DFT results

calcium orthotellurate (space group #146); DFT (PBEsol); volume 13.3 A^3/atom
BaIn2O4 (space group #227); r2SCAN meta-GGA; volume 16.1 A^3/atom [experiment: BaIn2O4 (P21/c): volume 14.68 Å³/atom (diffraction)]
cristobalite-type boron arsenate; r2SCAN+rVV10; volume 11.2 A^3/atom [experiment: volume 11.26 Å³/atom (diffraction)]
MgRh4Al3 (space group #139); r2SCAN meta-GGA; volume 13.5 A^3/atom
NdAuAs2 (space group Cmme); r2SCAN+rVV10; volume 22.3 A^3/atom
indium(I) tetrafluoroborate (space group #129); r2SCAN+rVV10; volume 14.6 A^3/atom [experiment: InBF4 (Pnma): volume 16.09 Å³/atom (diffraction)]
BaAg4Sb2 (space group #166); r2SCAN meta-GGA; volume 24.8 A^3/atom
Eu3MgSi2O8 (space group P21/c); r2SCAN meta-GGA; volume 14.4 A^3/atom
lanthanum scandate (space group #161); r2SCAN meta-GGA; volume 13.3 A^3/atom [experiment: LaScO3 (Pnma): volume 13.31 Å³/atom (diffraction)]
NaPbLaSe3 (space group #63); HSE06 hybrid DFT; volume 28.8 A^3/atom
NaMgN (space group P4/nmm); rev-vdW-DF2; volume 13.8 A^3/atom
Li2RhAl (space group #225); r2SCAN meta-GGA; volume 12.7 A^3/atom [experiment: Li2RhAl (F-43m): volume 13.57 Å³/atom (diffraction)]
ThCr2Si2-type BaRu2As2 (space group I4/mmm); r2SCAN+rVV10; volume 21.1 A^3/atom
LaHgI5 (space group #8); HSE06+D3; volume 39.1 A^3/atom
K4Po3 (space group #166); r2SCAN+rVV10; volume 45.7 A^3/atom
SrPtH4 (space group #71); DFT (PBEsol); volume 11.8 A^3/atom
ThOs3Si2 (space group #191); r2SCAN meta-GGA; volume 16.6 A^3/atom
KLiBe2F6 (space group #79); r2SCAN meta-GGA; volume 14.3 A^3/atom
C49 HfSi2 (space group Cmcm); r2SCAN meta-GGA; volume 16.2 A^3/atom [experiment: volume 16.23 Å³/atom (diffraction)]
L12 La3In (space group #221); r2SCAN+rVV10; volume 32.0 A^3/atom [experiment: volume 32.88 Å³/atom (diffraction)]
MgPd3H (space group #221); r2SCAN meta-GGA; volume 12.7 A^3/atom
spinel SnGe2N4; r2SCAN meta-GGA; volume 11.0 A^3/atom
barium tetrafluoroberyllate (space group #141); r2SCAN+rVV10; volume 15.7 A^3/atom [experiment: BaBeF4 (Pnma): volume 13.86 Å³/atom (diffraction)]
YAlSi (space group #109); r2SCAN meta-GGA; volume 20.3 A^3/atom [experiment: YAlSi (Cmcm): volume 19.57 Å³/atom (diffraction)]